crystal	space group	case	method	result	experiment
Pb2SnV6O18	R3m	-	PBE+U	cell length a 10.04 angstrom; lattice parameter c 12.23 angstrom	-
PbZnS2	R3m	-	rev-vdW-DF2	cell length a 3.921 angstrom; lattice parameter c 23.65 angstrom; density 5.326 g/cm3; average distance from each atom to its closest neighbor 2.470 angstrom	-
YLuTa2O8	P2	-1.2% biaxial strain in the (010) plane	r²SCAN	cell length a 5.033 angstrom; b lattice parameter 5.512 angstrom; lattice parameter c 5.218 angstrom; density 8.699 g/cm3; average distance from each atom to its closest neighbor 1.967 angstrom; minimum first-shell distance around Ta 1.869 angstrom	-
RbNaH2	P4/mmm	-	r²SCAN	cell length a 3.927 angstrom; lattice parameter c 5.560 angstrom; density 2.139 g/cm3; average distance from each atom to its closest neighbor 2.777 angstrom	-
Au8S	F-43m	at 2 GPa	r²SCAN	cell length a 8.877 angstrom; density 15.27 g/cm3; average distance from each atom to its closest neighbor 2.601 angstrom; minimum first-shell distance around Au 2.217 angstrom; maximum distance from Au to its first-shell neighbors 3.197 angstrom; relative volume variation -1.879 %	-
BaZrTe6	Amm2	+1.5% biaxial strain in the (001) plane	PBE+D3(BJ)	cell length a 4.365 angstrom; b lattice parameter 4.379 angstrom; lattice parameter c 25.81 angstrom; density 6.692 g/cm3; average distance from each atom to its closest neighbor 3.106 angstrom; minimum first-shell distance around Zr 2.925 angstrom	-
CaNi2O4	I41/a	+2.4% biaxial strain in the (001) plane	GGA-PBEsol	cell length a 5.742 angstrom; lattice parameter c 9.328 angstrom; density 4.782 g/cm3; average distance from each atom to its closest neighbor 1.900 angstrom; minimum first-shell distance around Ca 2.440 angstrom; maximum distance from Ca to its first-shell neighbors 2.473 angstrom	-
CrSi	P213	+1.5% uniaxial strain along [111]	GGA-PBEsol	cell length a 4.559 angstrom; density 5.613 g/cm3; average distance from each atom to its closest neighbor 2.291 angstrom; minimum first-shell distance around Si 2.285 angstrom; maximum distance from Si to its first-shell neighbors 2.847 angstrom; mean strain normal to the load axis -0.363 %	unstrained CrSi (FeSi type, P213): density 5.44 g/cm³; unstrained CrSi (P213): a = 4.607 Å
Au3PdSn4	P2/m	+2% uniaxial strain along [100]	GGA-PBE	cell length a 5.813 angstrom; b lattice parameter 4.290 angstrom; lattice parameter c 7.423 angstrom; density 10.52 g/cm3; average distance from each atom to its closest neighbor 2.834 angstrom; minimum first-shell distance around Au 2.849 angstrom	-
Ru2CuNi	Pmmm	+3% biaxial strain in the (001) plane	GGA-PBEsol	cell length a 2.641 angstrom; b lattice parameter 3.846 angstrom; lattice parameter c 4.939 angstrom; density 10.74 g/cm3; average distance from each atom to its closest neighbor 2.468 angstrom; minimum first-shell distance around Cu 2.470 angstrom	-
Sc4Mn4Si7	Fmmm	-	GGA-PBE	cell length a 5.118 angstrom; b lattice parameter 18.52 angstrom; lattice parameter c 18.57 angstrom	-
Cd3Hg2S2Te3	Cm	+1.5% biaxial strain in the (001) plane	DFT-LDA	cell length a 23.04 angstrom; b lattice parameter 4.422 angstrom; lattice parameter c 5.987 angstrom; density 6.697 g/cm3; average distance from each atom to its closest neighbor 2.620 angstrom; minimum first-shell distance around Hg 2.543 angstrom	-
InS	P-6m2	+1.5% biaxial strain in the (0001) plane	PBE+D3(BJ)	cell length a 3.929 angstrom; lattice parameter c 15.81 angstrom; density 4.615 g/cm3; average distance from each atom to its closest neighbor 2.542 angstrom; minimum first-shell distance around In 2.542 angstrom; maximum distance from In to its first-shell neighbors 2.789 angstrom	unstrained InS (Pnnm): density 5.18 g/cm³
Na2Ba6BiSbO12	R-3	-	DFT-LDA	cell length a 10.23 angstrom; lattice parameter c 11.93 angstrom; density 6.421 g/cm3; average distance from each atom to its closest neighbor 2.244 angstrom	-
ordered CuGa0.5Al0.5O2	P-3m1	-3% biaxial strain in the (0001) plane	GGA-PBEsol	cell length a 2.824 angstrom; lattice parameter c 11.50 angstrom; density 6.018 g/cm3; average distance from each atom to its closest neighbor 1.871 angstrom; minimum first-shell distance around Cu 1.851 angstrom; maximum distance from Cu to its first-shell neighbors 1.857 angstrom	-
Sc3In2AlN6	C2/m	-1.6% biaxial strain in the (001) plane	GGA-PBEsol	cell length a 10.37 angstrom; b lattice parameter 3.123 angstrom; lattice parameter c 8.977 angstrom; density 5.993 g/cm3; average distance from each atom to its closest neighbor 2.169 angstrom; minimum first-shell distance around N 2.096 angstrom	-
ordered Sn0.7Si0.3	Imm2	+2% biaxial strain in the (001) plane	GGA-PBEsol	cell length a 3.888 angstrom; b lattice parameter 5.804 angstrom; lattice parameter c 21.57 angstrom; density 6.245 g/cm3; average distance from each atom to its closest neighbor 2.777 angstrom; minimum first-shell distance around Sn 2.713 angstrom	-
ordered InGa0.5Al0.5O3	P-6m2	-	GGA-PBE	cell length a 3.329 angstrom; lattice parameter c 12.12 angstrom; density 6.028 g/cm3; average distance from each atom to its closest neighbor 1.985 angstrom	-
MoReS2Se2	P-6m2	-	PBE+D3(BJ)	cell length a 3.151 angstrom; lattice parameter c 12.52 angstrom; density 7.778 g/cm3; average distance from each atom to its closest neighbor 2.468 angstrom	-
Co2Cu3	R-3m	-	GGA-PBEsol	cell length a 2.470 angstrom; lattice parameter c 31.08 angstrom; density 9.358 g/cm3; average distance from each atom to its closest neighbor 2.470 angstrom; minimum first-shell distance around Cu 2.470 angstrom; maximum distance from Cu to its first-shell neighbors 2.534 angstrom	-
cubic BiF3	-	-	GGA-PBE	cell length a 5.783 angstrom; density 9.135 g/cm3; average distance from each atom to its closest neighbor 2.504 angstrom	a = 5.86 Å (cubic), density 8.3 g/cm³ (cubic, 298 K)
ordered W0.5Mo0.5S0.5Se1.5	P3m1	+2% uniaxial strain along [11-20]	PBE+D3(BJ)	cell length a 3.253 angstrom; lattice parameter c 12.54 angstrom; density 7.834 g/cm3; average distance from each atom to its closest neighbor 2.486 angstrom; minimum first-shell distance around S 2.408 angstrom; maximum distance from S to its first-shell neighbors 2.424 angstrom	-
HfTiNbN3	P-3m1	-	r²SCAN	cell length a 3.112 angstrom; lattice parameter c 15.19 angstrom; density 9.416 g/cm3; average distance from each atom to its closest neighbor 2.179 angstrom	-
ordered PtS0.25Se0.75Te	P3m1	+1% uniaxial strain along [0001]	PBE+D3(BJ)	cell length a 3.891 angstrom; lattice parameter c 19.66 angstrom; density 10.05 g/cm3; average distance from each atom to its closest neighbor 2.598 angstrom; minimum first-shell distance around Se 2.552 angstrom; maximum distance from Se to its first-shell neighbors 2.579 angstrom	-
ordered Cd0.5Zn0.5SnO2	P4mm	at 6 GPa	PBE+D3(BJ)	cell length a 3.931 angstrom; lattice parameter c 14.74 angstrom; density 6.986 g/cm3; average distance from each atom to its closest neighbor 2.156 angstrom; minimum first-shell distance around Cd 2.171 angstrom; maximum distance from Cd to its first-shell neighbors 2.176 angstrom	-
SrCo2V2O8	R-3	-	PBE+U	cell length a 5.105 angstrom; lattice parameter c 21.87 angstrom	-
SiC	P63/mmc	-	rev-vdW-DF2	cell length a 3.097 angstrom; lattice parameter c 6.999 angstrom; density 2.291 g/cm3; average distance from each atom to its closest neighbor 1.788 angstrom	SiC (2H wurtzite, P63mc): density 3.2 g/cm³ (single crystal, X-ray density, X-ray diffraction)
SnHgSeTe	Pmm2	+1.5% uniaxial strain along [010]	r²SCAN	cell length a 4.427 angstrom; b lattice parameter 5.856 angstrom; lattice parameter c 4.514 angstrom; density 7.462 g/cm3; average distance from each atom to its closest neighbor 2.848 angstrom; minimum first-shell distance around Se 2.730 angstrom	-
ordered Mg0.75Zn0.25S	P-6m2	-	GGA-PBEsol	cell length a 4.220 angstrom; lattice parameter c 10.57 angstrom; density 2.713 g/cm3; average distance from each atom to its closest neighbor 2.437 angstrom	-
MnZnGeO4	Pnma	-	PBE+U	cell length a 10.86 angstrom; b lattice parameter 6.270 angstrom; lattice parameter c 5.037 angstrom	-
ordered WS0.75Se1.25	P3m1	-1% biaxial strain in the (0001) plane	r2SCAN+D3(BJ)	cell length a 3.215 angstrom; lattice parameter c 25.76 angstrom; density 8.830 g/cm3; average distance from each atom to its closest neighbor 2.473 angstrom; minimum first-shell distance around S 2.408 angstrom; maximum distance from S to its first-shell neighbors 2.416 angstrom	-
CdSeO4	Cmcm	-	GGA-PBE	cell length a 5.693 angstrom; b lattice parameter 8.684 angstrom; lattice parameter c 7.369 angstrom; density 4.656 g/cm3; average distance from each atom to its closest neighbor 1.767 angstrom; minimum first-shell distance around Cd 2.261 angstrom	-